Simulation summary

At the HSE03 level, Al₄NP₃ [R3m, No. 160] shows a calculated smallest direct gap of 0.982 eV.

According to revTPSS, Ba2STe [R-3m] (-0.75% biaxial strain in the (0001) plane) has a calculated smallest direct gap of 1.942 eV.

According to r2SCAN, NbFeP [F4̄3m, No. 216] has a calculated smallest direct gap of 1.473 eV.

According to HSE06@PBE, Pb4Al2TaNbO12 [I4/mmm] (on the lattice of Ba4Al2TaNbO12) has a calculated smallest direct gap of 2.966 eV.

At the HSE06@PBE level, cubic BaZrO₃ [Pm3̄m, No. 221] ((111) plane strained biaxially by +1%) shows a calculated smallest direct gap of 5.098 eV. Experiment gives unstrained BaZrO3 (cubic perovskite, Pm-3m) a smallest direct gap of 4.86 eV (UV-visible transmittance).

At the r2SCAN level, BaAuTeF [P4/nmm, No. 129] shows a calculated smallest direct gap of 0.875 eV.

At the HSE06 level, SnSi₃O₈ [C2, No. 5] shows a calculated smallest direct gap of 5.411 eV.

According to PBEsol, BC₂N [P222₁, No. 17] (uniaxially strained by -1% along [001]) has a calculated smallest direct gap of 1.887 eV.

According to LDA, CdAlS2Cl [P2/m] has a calculated smallest direct gap of 1.562 eV.

According to PBEsol, Na₂TaNbO₆ [R3, No. 146] (+2% biaxial strain in (0001), no Poisson relaxation) has a calculated smallest direct gap of 2.495 eV.

At the HSEsol level, AlH₃ [R3̄c, No. 167] ((0001) plane strained biaxially by -0.8%) shows a calculated smallest direct gap of 3.248 eV. When unstrained AlH3 (R-3c) is measured, the optical gap is 3.72 eV (powder, UV-vis diffuse reflectance absorption edge).

At the HSE06 level, phenacite-type Ge₃N₄ (-1.5% biaxial strain in (0001), no Poisson relaxation) shows a calculated smallest direct gap of 3.618 eV.

According to HSE06@PBE, In₄GaAlN₆ [Cm, No. 8] (uniaxially strained by -1.2% along [100]) has a calculated smallest direct gap of 1.592 eV.

At the LDA level, Pb₂ZrTiO₆ [P4/mmm, No. 123] (input structure in space group P4/mmm) shows a calculated smallest direct gap of 2.156 eV.

According to r²SCAN+D4, α-quartz SiO2 [P3121] (-2% biaxial strain in the (0001) plane) has a calculated smallest direct gap of 6.859 eV. In experiments on unstrained SiO2 (P42/mnm), the optical gap is 8.75 eV (single crystal, 290 K, optical absorption threshold).

According to TASK, MgZn₂S₃ [P3m1, No. 156] has a calculated smallest direct gap of 4.088 eV.